First-principles data

| compound | space group | system | method | remark | result | measured |
|---|---|---|---|---|---|---|
| tetragonal VCrFe4Pt18 | #139 | -1.6% biaxial strain parallel to (001) | PBEsol | not the ground state | length of lattice vector a 5.373 Å; unit-cell parameter c 23.59 Å; volumetric mass density 18.72 g/cc; mean nearest-neighbour distance 2.685 Å; shortest bond length from Pt to its first coordination sphere 2.682 Å; maximum distance from Pt to its first-shell neighbors 2.755 Å | - |
| tetragonal Tl3MnCl5 | #140 | - | PBEsol+SOC | - | net spin moment 0.56 Bohr magnetons per atom | - |
| tetragonal CaCoNiSi2 | #119 | - | optPBE-vdW | - | computed band-gap energy 0.00 eV | - |
| tetragonal CoNi2Ge | #123 | - | PBEsol | - | min. optical phonon freq. at Γ (imag. as negative) 172.1 cm^-1 | - |
| rhombohedral MgZn4SSe4 | #160 | +0.75% biaxial strain parallel to (10-10) | HSE06 | - | computed minimum direct energy gap 2.512 eV | - |
| cubic nickel oxide (NiO) | #225 | +0.8% biaxial strain parallel to (001) | PBEsol | not the ground state; doubtful | min. optical phonon freq. at Γ (imag. as negative) 309.0 cm^-1 | - |
| ZrTiSnS6 | R3 | +2% biaxial strain in the (0001) plane | HSE06+D3 | - | volume per atom 22.8 Å³/atom | - |
| orthorhombic SrAg2Sn2 | #59 | - | r2SCAN | - | volume per atom 25.5 Å³/atom | SrAg2Sn2 (I4/mmm): volume = 25.58 Å³/atom (diffraction) |
| rhombohedral CsBiSSe | #160 | +1.6% biaxial (0001) strain at constant perpendicular cell length | HSE06 | - | computed minimum direct energy gap 2.176 eV; directionally averaged hole effective mass (harmonic mean) 0.936 m_e; E(ε) − E(0) 4.220 meV atom⁻¹; average in-plane stress (tensile positive) 1.265 GPa | - |
| Mg2SnZnSe4 | C2/m | - | r2SCAN | - | volume per atom 21.9 Å³/atom | - |
| monoclinic CrTa4VB6 | #10 | - | MACE-MPA-0 (machine-learned potential) | - | formation energy from the elements -0.50 eV atom⁻¹ | - |
| Pb3MgS4 | P4/mmm | +2% biaxial strain in the (001) plane | MACE-MPA-0 (machine-learned potential) | - | E(ε) − E(0) 6.914 meV atom⁻¹; average in-plane stress (tensile positive) 2.076 GPa | - |
| trigonal Sb2B2P3As | #156 | - | rSCAN | - | volume per atom 18.5 Å³/atom | - |
| orthorhombic Co5SnAs2 | #71 | - | optB86b-vdW | - | density of electronic states g(E) within roughly 0.2 eV on either side of the Fermi level 1.090 states/eV per atom; spin polarisation near the Fermi level -18.69 %; max. atomic spin moment ms 0.480 Bohr magnetons | - |
| tetragonal trivanadium silicide (V3Si) | #121 | - | HSE06 | - | computed band-gap energy 0.00 eV | V3Si (Pm-3n): band gap = 0 eV (a metal, no gap) |
| trigonal Ti3Pt2NiSi3 | #156 | - | r2SCAN | - | me* 1.91 m_e | - |